Computed values

B20 RuGe in P213, -1% uniaxial strain along [110] by PBEsol → mean atomic volume 14.0 Å³/atom
LaLu2Cu in P4mm by SevenNet-l3i5 (machine-learned potential) → mean atomic volume 27.0 Å³/atom
YRh2AlGa in Fmm2 by PET-MAD-S 1.6 (machine-learned potential) → mean atomic volume 17.6 Å³/atom
ZrPtSSe3 in #156, +0.75% biaxial strain in the (0001) plane by rVV10 → mean atomic volume 23.7 Å³/atom
Sr4Au2AsP in #10 by PET-MAD-S 1.6+D3(BJ) (machine-learned potential) → mean atomic volume 31.4 Å³/atom
ordered AlP0.5As0.5 in #156 by PET-OMAD-S (machine-learned potential) → mean atomic volume 21.6 Å³/atom
Cs2Ba2BiSb in P-4m2 by LDA → mean atomic volume 49.3 Å³/atom
Mo2PtPd3 intermetallic in #25 by PET-OMAD-S (machine-learned potential) → mean atomic volume 14.6 Å³/atom
wurtzite CdSe by r2SCAN → mean atomic volume 29.0 Å³/atom; vs measured: volume 28.05 Å³/atom (diffraction)
CuAuSn intermetallic in #216 by PBEsol → mean atomic volume 19.7 Å³/atom
TaCu2 intermetallic in #139 by optB88-vdW → mean atomic volume 14.1 Å³/atom
coloradoite (HgTe), -1.5% uniaxial strain along [110] by r2SCAN → mean atomic volume 35.4 Å³/atom; vs measured: unstrained HgTe (F-43m): volume 34.01 Å³/atom (diffraction)
Mg2Ta2O7 in C2/m by HSE03+SOC → mean atomic volume 13.6 Å³/atom
CdCo3Al2 intermetallic in #123 by PBEsol → mean atomic volume 12.2 Å³/atom
N2S3O2 in C2/c, at 8 GPa by PET-OMat-S+D3(BJ) (machine-learned potential) → mean atomic volume 12.6 Å³/atom
strontium tin fluoride (Sr2SnF8) in #12 by HSE06 → mean atomic volume 16.0 Å³/atom
θ-Al2O3 in C2/m, +2% biaxial strain in the (001) plane by rigid-ion Morse (force field) → mean atomic volume 9.2 Å³/atom; vs measured: unstrained Al2O3 (C2/m): volume 9.37 Å³/atom (diffraction)
MgHgZn2S4 in R3m, +1.2% biaxial strain in the (0001) plane by HSE06 → mean atomic volume 22.4 Å³/atom
zirconium vanadium phosphide (ZrV3P2) in #107 by MS-B86bl → mean atomic volume 14.2 Å³/atom
barium gallium silicide (BaGaSi) in #47 by optPBE-vdW → mean atomic volume 27.3 Å³/atom
scandium lead hafnium oxide (Sc2PbHfO6) in #146 by HSE06 → mean atomic volume 13.0 Å³/atom
ScPdIn intermetallic in #63 by SevenNet-0 (machine-learned potential) → mean atomic volume 19.5 Å³/atom
sodium gold sulfide (NaAuS2) in #127 by r2SCAN → mean atomic volume 21.5 Å³/atom
Sc3MgAg2 intermetallic in #123 by r2SCAN → mean atomic volume 21.1 Å³/atom